Calculated properties

## FePb₃SeTe₃ (R3m, No. 160)
SevenNet-l3i5 (machine-learned potential) results
remark: not the ground state; without LO-TO splitting
highest-frequency Γ mode without LO–TO splitting: 156 cm⁻¹

## AuI₄K₅ (C2/m, No. 12)
PBEsol results
remark: without LO-TO splitting
highest-frequency Γ mode without LO–TO splitting: 123 cm⁻¹

## MoPt (Pmma, No. 51), shear strain of +1.2% between the [010] and [001] directions
MEAM (force field) results
remark: without LO-TO splitting
highest-frequency Γ mode without LO–TO splitting: 338 cm⁻¹

## NbPt₃ (Pm3̄m, No. 221)
AM05 results
remark: without LO-TO splitting
highest-frequency Γ mode without LO–TO splitting: 174 cm⁻¹

## Cs2TeN2 (R-3m)
PBEsol results
remark: without LO-TO splitting
highest-frequency Γ mode without LO–TO splitting: 2230 cm⁻¹

## IrAl6Si2 (P-62m)
MACE-MPA-0 (machine-learned potential) results
remark: without LO-TO splitting
highest-frequency Γ mode without LO–TO splitting: 329 cm⁻¹

## Ba2SiGeO6 (P21)
r2SCAN results
remark: without LO-TO splitting
highest-frequency Γ mode without LO–TO splitting: 1001 cm⁻¹

## LaSiZn (I4̄m2, No. 119)
MACE-MPA-0 (machine-learned potential) results
remark: without LO-TO splitting
highest-frequency Γ mode without LO–TO splitting: 388 cm⁻¹

## CuAuAg4 (C2/m)
PET-MAD-S 1.6 (machine-learned potential) results
remark: without LO-TO splitting
highest-frequency Γ mode without LO–TO splitting: 177 cm⁻¹

## CaGa₂Li₂Sc (P3̄m1, No. 164), biaxial ε_∥ = +4.5%, (0001) plane
BEEF-vdW results
remark: doubtful: the pseudopotential, basis or grid may have caused an error; without LO-TO splitting
highest-frequency Γ mode without LO–TO splitting: 312 cm⁻¹

## Br₆NaPbTl (P312, No. 149)
SevenNet-l3i5+D3(BJ) (machine-learned potential) results
remark: without LO-TO splitting
highest-frequency Γ mode without LO–TO splitting: 140 cm⁻¹

## Rh3Cd (P63/mmc)
PET-MAD-S 1.6 (machine-learned potential) results
remark: without LO-TO splitting
highest-frequency Γ mode without LO–TO splitting: 223 cm⁻¹

## InTi₂W (P4/mmm, No. 123), +1% uniaxial deformation along [110]
r2SCAN results
remark: without LO-TO splitting
highest-frequency Γ mode without LO–TO splitting: 292 cm⁻¹

## AuCa₂Pd (Fm3̄m, No. 225), biaxial ε_∥ = -0.5%, (110) plane
PBEsol results
remark: without LO-TO splitting
highest-frequency Γ mode without LO–TO splitting: 218 cm⁻¹

## MgScPtZn (F-43m)
LDA results
remark: without LO-TO splitting
highest-frequency Γ mode without LO–TO splitting: 281 cm⁻¹

## Ge₅SSe₃Te (R3m, No. 160)
r2SCAN results
remark: without LO-TO splitting
highest-frequency Γ mode without LO–TO splitting: 253 cm⁻¹

## strontium titanium trioxide (P2₁/m, No. 11)
PBEsol results
remark: without LO-TO splitting
highest-frequency Γ mode without LO–TO splitting: 833 cm⁻¹
lab value: SrTiO3 (cubic perovskite, Pm-3m): highest zone-centre phonon = 546 cm⁻¹ (earlier experimental reports)

## stannite Cu2ZnGeS4 (I-42m), +0.8% uniaxial strain along [001]
MACE-MPA-0+D3(BJ) (machine-learned potential) results
remark: without LO-TO splitting
highest-frequency Γ mode without LO–TO splitting: 354 cm⁻¹

## CoNiSi₂Zr (I4̄m2, No. 119), [001] axis strained by +2%, remaining dimensions unchanged
PBEsol results
remark: without LO-TO splitting
highest-frequency Γ mode without LO–TO splitting: 446 cm⁻¹

## Ag₅BiF₈ (C2/m, No. 12), in the Ag₅InF₈ lattice
r2SCAN results
remark: without LO-TO splitting
highest-frequency Γ mode without LO–TO splitting: 409 cm⁻¹

## As₄Be₂SiSn (I4̄, No. 82), biaxial ε_∥ = +1.6%, (110) plane
HISS results
remark: without LO-TO splitting
highest-frequency Γ mode without LO–TO splitting: 542 cm⁻¹

## CaCu₄In (F4̄3m, No. 216)
MACE-MPA-0 (machine-learned potential) results
remark: without LO-TO splitting
highest-frequency Γ mode without LO–TO splitting: 227 cm⁻¹

## As₂BaLaNi₂ (P3̄m1, No. 164)
PBEsol results
remark: without LO-TO splitting
highest-frequency Γ mode without LO–TO splitting: 242 cm⁻¹

## scandium orthoarsenate (P2₁/c, No. 14)
r2SCAN results
remark: without LO-TO splitting
highest-frequency Γ mode without LO–TO splitting: 799 cm⁻¹